Crystal, Case, Theory, Computed Eg (direct) [eV], expt.
moganite (SiO2), "(001) slab, 10.3 Å thick layer", HSE06@PBE, 3.966, "bulk SiO2 (P42/mnm): optical gap = 8.75 eV (single crystal, 290 K, optical absorption threshold)"
MoO3-II, "2D form, 1 ML", vdW-DF-C09, 2.677, "MoO3 (orthorhombic alpha-MoO3, Pnma): smallest direct gap = 3.2 eV (nanostructure, diffuse reflectance spectroscopy)"